Calculated properties

MS2 predicts that cubic perovskite potassium manganese fluoride has a bulk modulus of 69 GPa. Experimentally, it has a bulk modulus of 64.89 GPa (perovskite, single crystal, 298 K, adiabatic, ultrasonic pulse).
r²SCAN+rVV10 gives Ru₃Sn₇ (Im3̄m) a cohesive energy E_coh of 4.64 eV per atom.
BLYP gives Bi₁₂GeO₂₀ (I23) a shear modulus of a randomly oriented polycrystal of 19.8 GPa, an isotropic modulus of elasticity E of 51.2 GPa, an orientation-averaged Poisson's ratio of 0.290, a C11 of 83.4 GPa, a C12 of 19.1 GPa and a C13 of 19.1 GPa. Measurements on Bi12GeO20 (I23) find a shear modulus of 32 GPa, a Young's modulus of 82 GPa, a Poisson's ratio of 0.28, a C11 of 128 GPa (point group 23, single crystal) and a C12 of 30.5 GPa (point group 23, single crystal).
vdW-DF2 gives Ba(IO₃)₂·H₂O (C2/c) a computed bandgap energy of 3.5 eV.
BLYP predicts that indium phosphide has a unit cell dimension a of 6.073 angstrom. Experiment gives InP (F-43m) a = 5.869 Å (zincblende, table headed low temperature).
HSE06+D3 predicts that Mg₃Al₂Si₃O₁₂ garnet has a volume per atom of 9 Å³/atom. Experiment gives it a volume of 9.39 Å³/atom (293 K, diffraction).
r²SCAN+D3 predicts that alpha-manganese sulfate (remark: D3 may have made this false) has an E_form of -1.8 eV per atom. Experiment gives MnSO4 (Cmcm) a formation enthalpy of -1065.2 kJ/mol (orthorhombic).
r²SCAN+D4 predicts that Cs₂CdSn₃Se₈ (P2₁2₁2₁) has an E_form of -0.8 eV per atom.
DFT (LDA) gives rhodium triantimonide (Im3̄) a unit cell dimension a of 9.184 angstrom. As measured, it has a = 9.232 Å (CoAs3 type).
AM05 gives iron orthotitanate (Imma) a unit cell dimension a of 5.771 angstrom, a b-axis length of 5.968 angstrom and a unit cell dimension c of 8.422 angstrom.
r²SCAN+D3 gives lead (Fm3̄m) a bulk modulus of 47 GPa. As measured, it has a bulk modulus of 43 GPa (fcc).
r²SCAN+rVV10 gives tetragonal lanthanum oxychloride (P4/nmm) a cohesive energy E_coh of 6.38 eV per atom.